First-principles data

formula & space group & system & method & remark & mean atomic volume [Å³ per atom] & expt. \\
\hline
Al$_{2}$Ti$_{2}$O$_{7}$ & No. 15 & at 12 GPa & rigid-ion Morse (force field) & doubtful: it relaxed to a cell whose proportions differ from the given one's by over 8% & 10.7 & - \\
Cu3AsS4 & P-43m & - & PET-MAD-S 1.6 (machine-learned potential) & - & 18.2 & Cu3AsS4 (Pmn21): volume 18.46 Å³/atom (diffraction) \\
In$_{3}$Ga$_{3}$P$_{2}$As$_{4}$ & No. 156 & - & PET-MAD-S 1.6 (machine-learned potential) & - & 24.7 & - \\
Hf$_{3}$Nb$_{2}$Pt & No. 65 & - & DFT (r2SCAN) & - & 19.0 & - \\
HfAlS2 & R-3m & - & DFT (r2SCAN) & - & 20.8 & - \\
silver aluminum selenide (AgAlSe$_{2}$) & No. 72 & - & MACE-MPA-0 (machine-learned potential) & doubtful: it relaxed to a cell whose proportions differ from the given one's by over 8% & 27.2 & AgAlSe2 (I-42d): volume 23.83 Å³/atom (diffraction) \\
SrAuGe$_{2}$ & No. 63 & +1% (001) biaxial strain & DFT-PBEsol & - & 22.7 & - \\
MoRh3Pt4 & I4/mmm & - & PET-OMat-S (machine-learned potential) & - & 15.0 & - \\
As$_{2}$WTe$_{3}$ & No. 164 & - & DFT (LDA) & - & 24.1 & - \\
Re$_{3}$Fe$_{2}$Ni$_{2}$ & No. 44 & at 15 GPa & DFT-PBEsol & - & 11.7 & - \\
Sc$_{4}$PdCo$_{3}$ & No. 166 & - & MACE-MPA-0 (machine-learned potential) & - & 15.9 & - \\
BaSrAgBi & No. 216 & - & r2SCAN+rVV10 & - & 34.3 & - \\
WPd$_{4}$ & No. 166 & - & r2SCAN+SOC & - & 15.1 & - \\
Hf$_{6}$VSb$_{2}$ & No. 189 & at 3 GPa & DFT-PBEsol & - & 20.1 & - \\
CdZn$_{2}$Bi$_{2}$ & No. 164 & - & DFT (r2SCAN) & - & 26.1 & - \\
Pd$_{2}$CuSn & No. 123 & - & optB88-vdW & - & 16.3 & - \\